Computed values

cubic Si7C in P-43m, cubic by r2SCAN → Poisson's ratio (Hill average) 0.206, Vickers hardness (empirical estimate) 12.50 GPa, longitudinal speed of sound in a polycrystal 9.448 km/s, transverse speed of sound in a polycrystal 5.746 km/s, elastic Debye temperature 731.2 K
Zr3N4 in Fd-3m by PBE → Poisson's ratio (Hill average) 0.317, longitudinal speed of sound in a polycrystal 7.463 km/s, transverse speed of sound in a polycrystal 3.861 km/s, elastic Debye temperature 537.4 K
Pd3Ir in Pm-3m by PBEsol → Poisson's ratio (Hill average) 0.327, longitudinal speed of sound in a polycrystal 5.075 km/s, transverse speed of sound in a polycrystal 2.575 km/s, elastic Debye temperature 353.7 K
3C-Ag by PBEsol → Poisson's ratio (Hill average) 0.364, longitudinal speed of sound in a polycrystal 3.935 km/s, transverse speed of sound in a polycrystal 1.819 km/s, elastic Debye temperature 239.0 K [expt.: Poisson's ratio 0.37 (fcc), longitudinal speed of sound 3640 m/s (fcc, 293 K), transverse speed of sound 1.61 km/s (polycrystal, 295 K), Debye temperature 215 K (representative value)]
A15 Mo3Ge in Pm-3n by r2SCAN → Poisson's ratio (Hill average) 0.282, longitudinal speed of sound in a polycrystal 6.524 km/s, transverse speed of sound in a polycrystal 3.595 km/s, elastic Debye temperature 483.7 K [expt.: Debye temperature 510 K (polycrystal, calorimetric, low-temperature specific heat)]
cubic SrPbTi2O6 in Fm-3m, cubic by r2SCAN+rVV10 → Poisson's ratio (Hill average) 0.255, longitudinal speed of sound in a polycrystal 7.181 km/s, transverse speed of sound in a polycrystal 4.119 km/s, elastic Debye temperature 594.7 K
Cu3Au-type HfIr3 by PBE → Poisson's ratio (Hill average) 0.265, longitudinal speed of sound in a polycrystal 4.916 km/s, transverse speed of sound in a polycrystal 2.780 km/s, elastic Debye temperature 368.3 K
AuCu3-type YTl3 by PBE → Poisson's ratio (Hill average) 0.348, longitudinal speed of sound in a polycrystal 2.517 km/s, transverse speed of sound in a polycrystal 1.215 km/s, elastic Debye temperature 135.1 K
rock-salt YSb in Fm-3m by PBE → Poisson's ratio (Hill average) 0.261, longitudinal speed of sound in a polycrystal 4.305 km/s, transverse speed of sound in a polycrystal 2.449 km/s, elastic Debye temperature 261.4 K
SrTiO3 in Pm-3m, on the lattice of SrHfO3 by PBE → Poisson's ratio (Hill average) 0.169, longitudinal speed of sound in a polycrystal 6.251 km/s, transverse speed of sound in a polycrystal 3.944 km/s, elastic Debye temperature 531.5 K [expt.: SrTiO3 (Pm-3m): Debye temperature 515 K (from heat capacity below 9 K, on a single crystal); SrTiO3 (perovskite, Pm-3m): longitudinal speed of sound 8.03 km/s (isotropic aggregate value), transverse speed of sound 4.77 km/s (isotropic aggregate value); unstrained SrTiO3 (Pm-3m): Poisson's ratio 0.24]
cubic CsI in Pm-3m, cubic, at the lattice parameters of TlI by r2SCAN → Poisson's ratio (Hill average) 0.297, longitudinal speed of sound in a polycrystal 3.303 km/s, transverse speed of sound in a polycrystal 1.776 km/s, elastic Debye temperature 175.2 K [expt.: unstrained CsI (CsCl structure, Pm-3m): longitudinal speed of sound 2.212 km/s (polycrystal, derived from elastic constants and density, VRH average), Debye temperature 128 K (calorimetric, near 0 K, low-temperature specific heat); unstrained CsI (CsCl type, Pm-3m): Poisson's ratio 0.26, transverse speed of sound 1.276 km/s (286 K, Hill average from single-crystal constants, ultrasonic pulse)]
cubic LaIn3 in Pm-3m, cubic by PBE → Poisson's ratio (Hill average) 0.268, longitudinal speed of sound in a polycrystal 3.443 km/s, transverse speed of sound in a polycrystal 1.937 km/s, elastic Debye temperature 211.9 K [expt.: Debye temperature 168.5 K (calorimetric, from lattice specific heat above 20 K)]
pyrite-type TiO2 by PBEsol → Poisson's ratio (Hill average) 0.319, longitudinal speed of sound in a polycrystal 9.308 km/s, transverse speed of sound in a polycrystal 4.794 km/s, elastic Debye temperature 754.7 K [expt.: TiO2 (P42/mnm): Poisson's ratio 0.276 (Hill average of measured elastic constants); TiO2 (phase not stated): Debye temperature 760 K (limit as T approaches 0 K); TiO2 (rutile, P42/mnm): longitudinal speed of sound 9.15 km/s (polycrystal), transverse speed of sound 5.15 km/s (polycrystal)]
Tl in Im-3m by PBE → Poisson's ratio (Hill average) 0.401, longitudinal speed of sound in a polycrystal 1.766 km/s, transverse speed of sound in a polycrystal 0.718 km/s, elastic Debye temperature 76.72 K [expt.: Tl (P63/mmc): transverse speed of sound 480 m/s, or 0.48 km/s; Tl (hcp, P63/mmc): Poisson's ratio 0.454, longitudinal speed of sound 1630 m/s; Tl (phase not stated): Debye temperature 94 K (18.36 K, calorimetric)]
cubic Y3PbC in Pm-3m, cubic by PBEsol → Poisson's ratio (Hill average) 0.197, longitudinal speed of sound in a polycrystal 4.921 km/s, transverse speed of sound in a polycrystal 3.024 km/s, elastic Debye temperature 350.1 K
L12 Au3Ni in Pm-3m, cubic by PBEsol → Poisson's ratio (Hill average) 0.424, longitudinal speed of sound in a polycrystal 3.567 km/s, transverse speed of sound in a polycrystal 1.298 km/s, elastic Debye temperature 176.4 K
cubic CdZnGa4O8 in F-43m, cubic by PBEsol → Poisson's ratio (Hill average) 0.339, longitudinal speed of sound in a polycrystal 6.465 km/s, transverse speed of sound in a polycrystal 3.195 km/s, elastic Debye temperature 480.4 K
cubic Mg3Hg in Pm-3m, cubic by PBEsol → Poisson's ratio (Hill average) 0.318, longitudinal speed of sound in a polycrystal 3.642 km/s, transverse speed of sound in a polycrystal 1.883 km/s, elastic Debye temperature 228.8 K
cubic PbZrO3 by PBEsol → Poisson's ratio (Hill average) 0.288, longitudinal speed of sound in a polycrystal 5.961 km/s, transverse speed of sound in a polycrystal 3.253 km/s, elastic Debye temperature 445.4 K
Rb4SnS4 in P-43m by LDA → Poisson's ratio (Hill average) 0.331, longitudinal speed of sound in a polycrystal 3.361 km/s, transverse speed of sound in a polycrystal 1.690 km/s, elastic Debye temperature 179.7 K
cubic LaB6 in Pm-3m, cubic by BLYP → Poisson's ratio (Hill average) 0.197, longitudinal speed of sound in a polycrystal 8.487 km/s, transverse speed of sound in a polycrystal 5.215 km/s, elastic Debye temperature 783.0 K [expt.: Poisson's ratio 0.2, Debye temperature 491 K (single crystal, overall value for both sublattices, single-crystal X-ray diffraction)]
β-SrBr2 by PW91 → Poisson's ratio (Hill average) 0.349, longitudinal speed of sound in a polycrystal 3.284 km/s, transverse speed of sound in a polycrystal 1.581 km/s, elastic Debye temperature 162.6 K
cubic antiperovskite Ca3NP by PBEsol → Poisson's ratio (Hill average) 0.173, longitudinal speed of sound in a polycrystal 7.304 km/s, transverse speed of sound in a polycrystal 4.591 km/s, elastic Debye temperature 551.1 K
wurtzite AlN by LDA → Poisson's ratio (Hill average) 0.255, Vickers hardness (empirical estimate) 18.69 GPa, longitudinal speed of sound in a polycrystal 10.65 km/s, transverse speed of sound in a polycrystal 6.112 km/s, elastic Debye temperature 929.8 K [expt.: Poisson's ratio 0.24 (ceramic), Vickers hardness 1225 kgf/mm², or 12.01 GPa (approximate value), longitudinal speed of sound 10.7 km/s (ceramic, density 3.23 g/cm3), transverse speed of sound 6333 m/s (wurtzite), Debye temperature 1150 K (298 K)]